Simulation summary

Formula & Space group & System & Method & Result & measured \\
\hline
GeN$_2$S$_2$O$_8$F$_6$ & C2/m & - & BSE on r²SCAN & X-ray linear dichroism (XLD) at the nitrogen K edge 25.46 Mb; energy of the first N K-edge peak below the conduction band minimum (BSE) 6.6 eV & - \\
ReIr & Pmma & - & r2SCAN & modulus of rigidity (G) 247 GPa; elastic modulus 616 GPa & - \\
Sc$_2$CSe & R$\bar{3}$m & - & r2SCAN & total magnetic moment per atom 0.00 μ_B/atom & - \\
NaCa3B8C12 & Pmm2 & - & r2SCAN & E$_{form}$ -0.25 eV/atom & - \\
MgMn$_4$Be$_{10}$As$_{10}$ & C2/m & temperature: 300 & Boltzmann equation in the hybrid HSE06 & HSE06-BTE average phonon linewidth normalized by frequency at 300 K 1.93 % & - \\
Sb$_2$TeSe$_2$ & Pnma & temperature: 600, bands: hse06, carriers: electrons, doping: 19 & r²SCAN's bands fitted to HSE06's (with spin-orbit coupling) & SOC-included HSE06 gap of the input bands 0.87 eV & - \\
Y$_4$CoGa$_3$W$_4$O$_{24}$ & P1 & - & r²SCAN+rVV10 & total magnetic moment per atom 0.00 μ_B/atom & - \\
RbVTeO$_6$ & Ima2 & temperature: 300 & Boltzmann equation in PET-MAD, on a structure that the potential relaxed and DFT didn't & wave-like tunneling fraction of κ$_L$ at 300 K from the Boltzmann transport equation with a machine learning potential 30.57 %; Γ$_{4ph}$/Γ$_{total}$ of heat-carrying modes (300 K, BTE, ML potential) 10.2 %; phonon MFP at 50% of cumulative κ$_L$ at 300 K from the Boltzmann transport equation with an MLIP 2.4 nm; κ$_{ph}$(300 K) along a from Boltzmann transport with a machine-learned force field 2.23 W m-1 K-1; lattice contribution to the thermal conductivity along b at 300 K (Boltzmann transport, ML interatomic potential) 1.63 W m-1 K-1; c-axis lattice thermal conductivity at 300 K from the Boltzmann transport equation with a machine-learned potential 1.41 W m-1 K-1 & - \\
Rb$_2$MgGeTe$_4$ & C2/c & - & r²SCAN+rVV10 & E$_{form}$ -0.83 eV/atom & - \\
PdAs$_2$ & Pnnm & - & r2SCAN & E$_{form}$ -0.33 eV/atom & - \\
2H-CuAlO$_2$ & - & - & r²SCAN, Reuss's bound at 300 K & bulk modulus in the Reuss approximation at T = 300 K from the r2SCAN meta-GGA 174.0 GPa & CuAlO2 (R-3m): bulk modulus = 200 GPa (high-pressure X-ray diffraction) \\
MgAs2P2 & P41212 & - & r²SCAN+rVV10 & E$_{form}$ -0.32 eV/atom & - \\
LiAg$_2$SbSeS$_3$ & Pmn2$_1$ & - & HSE06 & theoretical smallest direct band-gap energy E$_g$,dir 1.50 eV & - \\
Cd3MnO4 & Pm-3m & - & r²SCAN+U & modulus of rigidity (G) 55 GPa; elastic modulus 148 GPa & - \\
ThBiSb & I4/mmm & - & r²SCAN+rVV10 & E$_{form}$ -0.76 eV/atom & - \\
BONH2 & P21/c & - & HSE06 & theoretical smallest direct band-gap energy E$_g$,dir 5.63 eV & - \\